Ta<sub>2</sub>GaC MAX phase (space group P6<sub>3</sub>/mmc), (0001) biaxial strain, ε = +2.4% by MS-PBEl => DOS within ~0.2 eV of E<sub>F</sub> 0.407 states/eV per atom, strain energy E<sub>s</sub> 15.86 meV per atom, mean biaxial stress (tension positive) 7.375 GPa
GeSc<sub>2</sub>STe<sub>3</sub> (space group R3m), +1% biaxial (0001) strain at constant perpendicular cell length by rVV10 => DOS within ~0.2 eV of E<sub>F</sub> 0.278 states/eV per atom, strain energy E<sub>s</sub> 1.749 meV per atom, mean biaxial stress (tension positive) 1.016 GPa
Mo (space group R-3m) by r2SCAN => DOS within ~0.2 eV of E<sub>F</sub> 1.185 states/eV per atom, average Fermi velocity 4.648 10⁵ m/s, ħω_p (directional average) 7.416 eV, in-plane Drude plasma frequency 7.758 eV, free-carrier plasma energy in the c direction 6.680 eV, orientation-averaged ρλ product 5.018 10⁻¹⁶ Ω m² [experiment: Mo (Im-3m): plasma energy = 7.2 eV (295 K, Drude fit), plasma energy = 5.78 eV (from infrared Drude fit, optical), product of resistivity and mean free path = 6.2 10⁻¹⁶ Ω m² (film, 295 K, by Fuchs' model, Fuchs-Sondheimer fit of resistivity against thickness)]
Ti<sub>3</sub>MoSi<sub>2</sub> (space group P-3m1) by vdW-DF-cx => DOS within ~0.2 eV of E<sub>F</sub> 0.744 states/eV per atom
NiCu<sub>3</sub> (space group Pmmm) by MS1 => DOS within ~0.2 eV of E<sub>F</sub> 0.516 states/eV per atom, average Fermi velocity 4.789 10⁵ m/s
V<sub>6</sub>IrAl (space group Pm-3) by HSE06 => DOS within ~0.2 eV of E<sub>F</sub> 0.652 states/eV per atom, arithmetic mean of the Voigt and Reuss shear moduli 91.30 GPa, aggregate Young's modulus Y (VRH) 241.6 GPa, elastic modulus C<sub>11</sub> 405.9 GPa, elastic modulus C<sub>12</sub> 138.4 GPa, elastic modulus C<sub>44</sub> 70.42 GPa
Ca2HfZrSbP3 (space group Pm) by r2SCAN => DOS within ~0.2 eV of E<sub>F</sub> 0.139 states/eV per atom
silver gallium ditelluride (space group R-3m), in the unit cell of InGaTe<sub>2</sub> by PBEsol => DOS within ~0.2 eV of E<sub>F</sub> 0.653 states/eV per atom, average Fermi velocity 6.192 10⁵ m/s, ħω_p (directional average) 5.398 eV, in-plane Drude plasma frequency 5.499 eV, free-carrier plasma energy in the c direction 5.190 eV, orientation-averaged ρλ product 11.86 10⁻¹⁶ Ω m²
PdAuIn<sub>2</sub> (space group P4/mmm), external pressure of 5 GPa by WC+SOC => DOS within ~0.2 eV of E<sub>F</sub> 0.260 states/eV per atom, average Fermi velocity 10.46 10⁵ m/s
Rh<sub>2</sub>NiZn<sub>4</sub> (space group I4/mmm) by HISS => DOS within ~0.2 eV of E<sub>F</sub> 0.123 states/eV per atom
In<sub>4</sub>SSe (space group C2/m), (001) biaxial strain, ε = -1% by PBEsol => DOS within ~0.2 eV of E<sub>F</sub> 0.312 states/eV per atom, strain energy E<sub>s</sub> 0.582 meV per atom, mean biaxial stress (tension positive) -0.386 GPa
Zr<sub>3</sub>C<sub>2</sub> (space group P-3m1) by LDA => DOS within ~0.2 eV of E<sub>F</sub> 0.469 states/eV per atom
Hf<sub>4</sub>PdHg (space group P4/mmm) by BLYP => DOS within ~0.2 eV of E<sub>F</sub> 0.732 states/eV per atom, arithmetic mean of the Voigt and Reuss shear moduli 38.94 GPa, aggregate Young's modulus Y (VRH) 104.3 GPa, elastic modulus C<sub>11</sub> 173.7 GPa, elastic modulus C<sub>12</sub> 61.32 GPa, elastic modulus C<sub>13</sub> 96.61 GPa
Mn<sub>5</sub>Ge (space group P-3m1) by PBEsol => DOS within ~0.2 eV of E<sub>F</sub> 1.287 states/eV per atom, spin polarisation of the electronic states near the Fermi level 90.69 %, arithmetic mean of the Voigt and Reuss shear moduli 53.78 GPa, aggregate Young's modulus Y (VRH) 147.2 GPa, elastic modulus C<sub>11</sub> 318.5 GPa, elastic modulus C<sub>12</sub> 150.1 GPa
Nb<sub>5</sub>Hf (space group C2/m), [100] axis strained by -1.5%, remaining dimensions unchanged by SOGGA11 => DOS within ~0.2 eV of E<sub>F</sub> 1.465 states/eV per atom
TiNi<sub>4</sub>Cu (space group F-43m), in the unit cell of ScNi<sub>4</sub>Cu by LDA (VWN) (remark: doubtful) => DOS within ~0.2 eV of E<sub>F</sub> 0.682 states/eV per atom